First-principles data

L12 Au₃Cu, (111) in-plane biaxial strain of -1% | PET-MAD-S 1.6 (machine-learned potential) | mean atomic volume 16.1 Å³ per atom [experimental value: unstrained Au3Cu (Pm-3m): volume 15.58 Å³/atom (diffraction)]
TaPd₂Cu [I4/mmm] | SCAN+rVV10 | mean atomic volume 14.2 Å³ per atom
lithium zinc arsenide [P6₃mc] | PBEsol | mean atomic volume 16.3 Å³ per atom
TaNb₂WC₄ [R3m], R3m ordering, 10% unlike pairs | PBEsol | mean atomic volume 10.8 Å³ per atom
KGeO2H [Cmcm] | PBEsol | mean atomic volume 16.7 Å³ per atom
Sc₂TiZnN [P4/mmm] | r2SCAN | mean atomic volume 15.8 Å³ per atom
stannite-type Cu₂CdSiTe₄ | r2SCAN | mean atomic volume 28.0 Å³ per atom
LaScAl₂O₆ [P3̄m1] | optB88-vdW | mean atomic volume 12.2 Å³ per atom
PbSn₂S₃ [P3̄m1] | MACE-MPA-0 (machine-learned potential) | mean atomic volume 25.8 Å³ per atom
Ta2AlC MAX phase [P63/mmc], at 5 GPa | HSE12s+SOC | mean atomic volume 13.9 Å³ per atom
Pb₃CdS₄ [I4/mmm] | PBEsol | mean atomic volume 24.3 Å³ per atom
Lu₂SnSe [R3̄m] | AM05 | mean atomic volume 24.5 Å³ per atom
Ba3Mn2O5 [Immm] | PBEsol | mean atomic volume 16.0 Å³ per atom
MgPb3SnSe5 [R3m] | PBEsol | mean atomic volume 26.4 Å³ per atom
MgCd2Te3 [Cc] | PET-OMat-S (machine-learned potential) | mean atomic volume 35.7 Å³ per atom
calcium nickel nitride [P4/mmm], +1.6% [001] uniaxial strain | r2SCAN | mean atomic volume 15.0 Å³ per atom [experimental value: unstrained CaNiN (P42/mmc): volume 14.98 Å³/atom (diffraction)]